First-principles data

r²SCAN+rVV10 gives Pd_Ag in chalcopyrite silver gallium selenide (I-42d) (1 in 10) a theoretical widest band gap in the vicinity of the Fermi level of 0.478 eV and a theoretical occupied-unoccupied gap of 0.478 eV. In the lab, undoped AgGaSe2 (I-42d) shows a band gap of 1.7 eV (optical absorption edge).

HSE06 predicts that the (11-20) face of trigonal ZnCd2MgSe4 (P3m1) (6.3 Å film) has an ionization energy of 6.48 eV.

OFR2 gives tetragonal SnGa8Ca4Ge3 (I4/mmm) a density of states within about 0.4 eV of the Fermi energy of 0.437 states/eV per atom.

HISS predicts that a nanosheet of rhombohedral MnC2O6 (R-3) (1 layer) has a highest spin magnetic moment among all atomic sites of 2.845 Bohr magnetons.

r²SCAN predicts that neutral V_N (next to 3 Ta and 3 W) in trigonal WTa2CN2 (P3m1) (24-atom cell, from the pure elements) has a defect formation energy of 4.66 eV.

SG4 predicts that Ti_Hf in trigonal WNbHfC3 (P3m1) (1 in 4) (remark: doubtful: the cells may differ in a second way, such as a distortion that only some of them made, so their differences needn't come from the stated change) has a substitution energy E_sub of 0.06 eV.

HSEsol predicts that the (010) face of monoclinic Ag2Sr2Ge (C2/c) (11.9 Å film) has a density of states within about 0.2 eV of the Fermi energy of 0.349 states/eV per atom.

MACE-MPA-0 (machine-learned potential) gives Li_Pd (5-fold site) in orthorhombic Pd2LaSbP (Cmme) (1 in 12) a substitution energy E_sub of 0.35 eV.

MEAM (force field) gives orthorhombic Ni2Mn3Cr (Amm2) a compression modulus of 158 GPa.

HSE06 gives the (100) face of tetragonal CoYSi (P4/nmm) (3.9 Å film) (remark: doubtful: it includes the strain energy of another functional's geometry) a γ_surf of 1.89 J/m^2.

r²SCAN gives the (11-20) face of trigonal Al6Cu3Co (P3m1) (8.1 Å film) a work function of 4.67 eV.

vdW-DF-cx predicts that the (11-20) surface of LiMgH3 (R-3) (5.0 Å film) has an ionization energy of 4.84 eV.

DD-r²SCANH predicts that neutral V_Se in cubic cesium hexachloroselenate (Fm-3m) (36-atom cell) has a theoretical widest band gap in the vicinity of the Fermi level of 3.638 eV and a theoretical occupied-unoccupied gap of 3.638 eV.

LDA predicts that tetragonal BiAu4Pd3 (I4/mmm) has a density of states within about 0.4 eV of the Fermi energy of 0.510 states/eV per atom.

r²SCAN+SOC predicts that orthorhombic B5P2AsSb2 (Imm2) has an electron band mass of 0.38 m_0.

PBEsol gives Sc3InS (R-3m) a density of states within about 0.4 eV of the Fermi energy of 0.592 states/eV per atom.